First-principles data

Within DFT (PBE), Cu$_{4}$Sc$_{3}$Y (Im$\bar{3}$m, cubic) is found to have a volume of 18 Å³/atom.
In experiments on Si (Fd-3m), the volume is 20.02 Å³/atom (diffraction). Si (C2/m, monoclinic) was studied in PET-OMAD-S (machine-learned potential), where its volume equals 21 Å³/atom.
GeO$_{4}$Sn (Cmmm, orthorhombic) was studied in DFT (PBE), where its volume equals 11 Å³/atom.
In experiments on CdS (P63mc), the volume is 25.12 Å³/atom (diffraction). Within PBE+D3(BJ), wurtzite CdS (P63mc) is found to have a volume of 26 Å³/atom.
Within PET-OMat-S (machine-learned potential), GeSi$_{3}$Sn$_{2}$ (P3m1, trigonal) is found to have a volume of 26 Å³/atom.
Within MACE-MPA-0 (machine-learned potential), C$_{2}$N$_{2}$VZr$_{3}$ (C2/m, monoclinic) is found to have a volume of 12 Å³/atom.
In the lab, Ag (Fm-3m) shows a volume of 17.06 Å³/atom (diffraction). Ag (R-3m) was studied in PET-OMat-S (machine-learned potential), where its volume equals 18 Å³/atom.
Within PET-OMat-S (machine-learned potential), CoNiSi$_{4}$ (C2/m, monoclinic) is found to have a volume of 13 Å³/atom.
LaNaO$_{12}$PbSrTi$_{4}$ (P$\bar{4}$2m, tetragonal) was studied in MACE-MPA-0 (machine-learned potential), where its volume equals 12 Å³/atom.
SiSn (P6$_{3}$mc, hexagonal) was studied in r2SCAN meta-GGA, where its volume equals 27 Å³/atom.
HfN$_{4}$Si$_{2}$ (Cc, monoclinic) was studied in DFT (PBEsol), where its volume equals 11 Å³/atom.
Within MACE-MPA-0 (machine-learned potential), Al2TaNbO8 (Cm) is found to have a volume of 12 Å³/atom.
Cd2Zn3S5 (R3m) was studied in Stillinger-Weber (force field), where its volume equals 22 Å³/atom.
Within DFT (PBE), N$_{2}$SiZn (P3m1, trigonal) is found to have a volume of 11 Å³/atom.
In the lab, YPtSb (F-43m) shows a volume of 23.05 Å³/atom (diffraction). Within SevenNet-l3i5 (machine-learned potential), YPtSb (F-43m) is found to have a volume of 24 Å³/atom.
Na2ClF (P4/mmm) was studied in DFT (PBEsol), where its volume equals 18 Å³/atom.
Ga$_{2}$InN$_{3}$ (P$\bar{3}$m1, trigonal) was studied in PET-MAD-S 1.6 (machine-learned potential), where its volume equals 10 Å³/atom.
CGe$_{4}$PbSi$_{3}$Sn (Cm, monoclinic) was studied in optB88-vdW, where its volume equals 23 Å³/atom.
Within DFT (PBE), HfN$_{3}$Ti$_{2}$ (P$\bar{3}$m1, trigonal) is found to have a volume of 10 Å³/atom.
Within DFT (PBEsol), GeO$_{6}$Si$_{2}$ (C2, monoclinic) is found to have a volume of 13 Å³/atom.
Within DFT (PBEsol), LiCaHSiO4 (P21) is found to have a volume of 11 Å³/atom.
MoN$_{2}$Ti (P$\bar{3}$m1, trigonal) was studied in DFT-LDA, where its volume equals 9 Å³/atom.
CGe$_{2}$Si$_{3}$ (P3m1, trigonal) was studied in DFT (PBEsol), where its volume equals 17 Å³/atom.
Measurements on GeMgMn (P4/nmm) find a volume of 17.21 Å³/atom (diffraction). GeMgMn (P4/nmm, tetragonal) was studied in DFT (PBE), where its volume equals 16 Å³/atom.
Within SevenNet-l3i5+D3(BJ) (machine-learned potential), Janus SnSSe (P3m1) is found to have a volume of 24 Å³/atom.
L12 Ag3Au (Pm-3m) was studied in EAM (force field), where its volume equals 17 Å³/atom.
SnSi5 (P2/m) was studied in DFT (PBEsol), where its volume equals 22 Å³/atom.
Al$_{2}$As$_{4}$Ga$_{2}$InSb (Cm, monoclinic) was studied in DFT (PBE), where its volume equals 26 Å³/atom.
H$_{8}$Li$_{3}$N$_{4}$Na (C2, monoclinic) was studied in PET-OMAD-S (machine-learned potential), where its volume equals 9 Å³/atom.
Si$_{3}$Sn (P3m1, trigonal) was studied in PET-OMat-S (machine-learned potential), where its volume equals 24 Å³/atom.
In the lab, La (Fm-3m) shows a volume of 37.13 Å³/atom (diffraction). fcc La was studied in RPBE, where its volume equals 39 Å³/atom.
MoO$_{12}$ReW$_{2}$ (P4mm, tetragonal) was studied in DFT (PBEsol), where its volume equals 14 Å³/atom.